Computed values

Mg6Pd5Sn [C2/m], neutral interstitial nitrogen, supercell of 24 atoms | DFT (LDA) | average DOS within approximately ±0.4 eV of the Fermi level 0.316 states/eV per atom
YFBr2 [P63/mmc], 2D sheet, 2 layers thick | HSE06+D3 | cleavage energy E_cl 0.16 J/m2
GeS [P63mc], sheet, 1 layer | hybrid DFT (HSE06) (remark: doubtful: it includes the strain energy of another functional's geometry) | formation energy -0.18 eV per atom
Hf2S [P63/mmc] | DFT (LDA) | average DOS within approximately ±0.4 eV of the Fermi level 0.504 states/eV per atom
InAl3P2Sb2 [P3m1], (11-20) surface, 6.3 Å thick film | SevenNet-l3i5 (machine-learned potential) | specific surface energy 0.52 J/m2
B20 RuGe, selenium dopant on a ruthenium site, 1 out of 16 | r2SCAN0 (remark: doubtful: the step to a band edge, which was taken from another method's bands, may not hold here) | calculated HOMO-LUMO gap 0.000 eV
Y4Au3Zn [P4/mmm], (1 1 0) surface, 10.1 Å thick film | r2SCAN+SOC | average DOS within approximately ±0.2 eV of the Fermi level 0.718 states/eV per atom
WTi2O6 [P-31m], (10-10) surface, 12.9 Å thick film | DFT (r2SCAN) | specific surface energy 1.49 J/m2
Pt2PdSi4 [R-3m], (10-11) surface, 9.9 Å thick film | hybrid DFT (HSE06) | average DOS within approximately ±0.2 eV of the Fermi level 0.349 states/eV per atom
In5NP2As2 [Cm] | r2SCAN+rVV10+SOC | calculated bandgap 0.00 eV
Ga2Te3 [I41md], antimony dopant on a tellurium site (2-fold site), 1 out of 18 | hybrid DFT (HSE06) | calculated largest energy gap near the Fermi level 0.885 eV | calculated HOMO-LUMO gap 0.885 eV | M_tot per cell 1 μB | largest on-site spin moment 0.383 μB [observed: undoped Ga2Te3 (defect zincblende, F-43m): band gap = 1.35 eV]
Ba4Pb2Bi5 [P2/m] | DFT (r2SCAN) | average DOS within approximately ±0.4 eV of the Fermi level 0.469 states/eV per atom
Zr6CuAs2 [P-62m] | DFT (r2SCAN) | average DOS within approximately ±0.2 eV of the Fermi level 0.826 states/eV per atom
MgZn3O4 [Pmc21], nitrogen dopant on an oxygen site (site 1 of 4), doped with 12.5% nitrogen | DFT (r2SCAN) (remark: doubtful) | calculated largest energy gap near the Fermi level 0.321 eV [observed: Mg0.25Zn0.75O (alloy, wurtzite, P63mc): band gap = 3.8 eV (film, 300 K, optical absorption)]
CdHg2Se3 [Cc] | SevenNet-l3i5+D3(BJ) (machine-learned potential) | volume per atom 29.4 Å³/atom
MgCdHg2Se4 [P3m1], neutral interstitial oxygen, supercell size: 32 atoms, reference: pure elements | hybrid DFT (HSE06) (remark: doubtful: it includes the strain energy of another functional's geometry) | defect formation energy -0.66 eV